Benchmark for C (Fmmm)

### Volume
| source | value | notes |
|---|---|---|
| rev-vdW-DF2 | 8.785 Å³/atom | calculated |
| r2SCAN+D3 | 8.89 Å³/atom | calculated |
| vdW-DF2 | 9.249 Å³/atom | calculated |
| r2SCAN+rVV10 | 8.79 Å³/atom | calculated |
| rVV10 | 8.99 Å³/atom | calculated |
| LDA | 8.625 Å³/atom | calculated |
| optB88-vdW | 8.815 Å³/atom | calculated |
| GFN1-xTB (tight binding) | 8.548 Å³/atom | calculated |
| experiment | 8.74 Å³/atom | diffraction |